DFT results

Formula, Space group, Case, Functional, Result, lab value
epsilon-TiH₂, -, -, r²SCAN, density 3.85 g/cm³; energy above competing phases -65 meV/atom; states at Fermi level 0.28 per eV per atom, density = 3.9 g/cm³ (tetragonal)
Li2CO3, Cmc21, -, HSE06, theoretical band gap 7.32 eV, "Li2CO3 (C2/c): optical gap = 7.5 eV (roughly, between 7.1 and 7.6 eV by the onset's assumed shape, at 295 K, by reflection electron energy loss spectroscopy)"
HfSiS, P4/nmm, -, r²SCAN, phonon-limited resistivity at 300 K along the best direction 12.13 μΩ cm; ratio of the highest to the lowest resistivity by direction 6.68; phonon-limited resistivity at 77 K by Ziman's formula in r2SCAN 1.62 μΩ cm; rise of the phonon-limited resistivity with temperature at 300 K in r2SCAN 0.41 % per K; Drude lifetime of the electrons at 300 K in r2SCAN 37.3 fs; plasma energy in r2SCAN 2.78 eV, -
delafossite CuInO₂, R-3m, -, HSE06, volume 13.7 Å³ per atom, volume = 13.60 Å³/atom (diffraction)
Cs₂ZnSiTe₄, C2, -, r²SCAN+rVV10, density 4.65 g/cm³; energy above competing phases -7 meV/atom; cohesive energy 3.04 eV/atom, -
V3B3C, Cmcm, -, r²SCAN, energy of formation -0.77 eV per atom, -
Lu₃(BO₃)(CO₃)₃, R3c, -, r²SCAN, theoretical band gap 4.99 eV, -
MoMn₂B₄, Immm, -, r²SCAN, net moment 0.61 μB per atom, -
CaSnAsBr₃, P3m1, -, r²SCAN+rVV10, volume 32.0 Å³ per atom, -
HfGeSb2Te6, Cm, "gap: G0W0, wavelength: 1064, thickness: 500", derived from G0W0 from r²SCAN, theoretical band gap by G0W0 0.76 eV, -
Pb₄OSe₃, Pmmn, -, HSE06, theoretical band gap 1.23 eV, -
LuHfN₂, R-3m, -, r²SCAN, theoretical band gap 0.00 eV, -
Be4B, P4/mcc, -, r²SCAN+rVV10, volume 8.3 Å³ per atom, Be4B (P4/nmm): volume = 8.00 Å³/atom (diffraction)
O-form P₂O₅, -, -, r²SCAN, "largest coupling of a longitudinal thickness vibration 9.5 %; largest longitudinal piezoelectric strain coefficient 17.2 pC/N; largest longitudinal piezoelectric stress coefficient 0.40 C/m²; largest transverse coefficient e31,f of a clamped film 0.36 C/m²; largest longitudinal piezoelectric voltage coefficient 380.6 mV m/N; hydrostatic piezoelectric coefficient 9.7 pC/N", -
C₃N₄, Cmcm, -, r²SCAN+rVV10, density 2.28 g/cm³; energy above competing phases 285 meV/atom; cohesive energy 5.79 eV/atom, "C3N4 (cubic (c-C3N4), primitive): density = 2.62 g/cm³ (X-ray density, recovered to ambient, X-ray diffraction)"
MgAl2O4, R32, -, r²SCAN, static permittivity 6.0, "MgAl2O4 (spinel, Fd-3m): static permittivity = 8.4 (single crystal, 100 Hz to 100 kHz)"
Na₅CaO₂, R-3m, -, r²SCAN, phonon-limited resistivity at 300 K along the best direction in r2SCAN 5.55 μΩ cm; ratio of the highest to the lowest resistivity by direction in r2SCAN 114.43; phonon-limited resistivity at 77 K by Ziman's formula in r2SCAN 1.59 μΩ cm; rise of the phonon-limited resistivity with temperature at 300 K in r2SCAN 0.354 % per K; Drude lifetime of the electrons at 300 K in r2SCAN 44.3 fs; plasma energy in r2SCAN 3.65 eV, -
Cs2TeO4, C2/m, -, r²SCAN, net moment 0.00 μB per atom, -
CsLiMoO₄, R3, -, r²SCAN+U, theoretical band gap 4.81 eV, "CsLiMoO4 (F-43m): optical gap = 4.2 eV (single crystal, optical absorption edge)"
KCu2F5, Cmmm, -, r²SCAN, net moment 0.00 μB per atom, -
SrMg₂Ag₂, I4/mmm, -, r²SCAN, resistivity at 300 K 10.0 μΩ cm, -
La₂Ga₂I, P6₃/mmc, -, r²SCAN, resistivity at 300 K 55.2 μΩ cm, -
SrPdAg₄, P-6m2, -, "phonons alone in r²SCAN, at 300 K", mean free path of electrons at 300 K in r2SCAN 22.7 nm, -
Ta₂O₅, I4₁/amd, -, GGA-PBEsol, "electronic permittivity 5.37; lowest optical vibration at Γ 16 cm⁻¹; highest vibration at Γ, with the longitudinal shift 982 cm⁻¹; largest principal Born charge of Ta 9.97 e; largest principal refractive index 2.38", Ta2O5 (phase not stated): electronic permittivity = 4.84 (refractive index squared)
Si₂P₄O₃F₂, P-1, -, HSE06, theoretical least direct gap 1.44 eV, -
La2ZnNiO6, R-3, -, evGW0, theoretical band gap 2.46 eV, -
Na₂SrTa₂O₇, I4/mmm, -, r²SCAN, volume 13.1 Å³ per atom, -
Ni₅InP, P4/mmm, -, r²SCAN, volume 12.1 Å³ per atom, -
BaCdTlH, P4/nmm, "wavelength: 633, thickness: 10", "r²SCAN, for the best-conducting or the mean polarisation", energy of the lowest plasmon for the best-conducting or the mean polarisation 7.44 eV, -
Cs₂GeSe₄, C2/m, -, "r²SCAN+rVV10, averaged at 300 K", mean hole mass 0.92 mₑ, -
Y₃CdO, Pm-3m, -, "phonons alone in r²SCAN, at 300 K", mean free path of electrons at 300 K in r2SCAN 10.0 nm, -
Cd(SCN)₂, Pm, -, HSE06, theoretical band gap 3.69 eV, -